- alpha-ZnP2 (P43212): PBEsol wavenumber of the lowest-lying optical phonon at the Brillouin zone centre (negative if imaginary) 57.55 cm⁻¹, orientationally averaged electronic relative permittivity εr,∞ 10.31, isotropically averaged refractive index n(λ → ∞) 3.211; vs experiment: refractive index = 3.115 (single crystal, at 632.8 nm, along c, 293 K)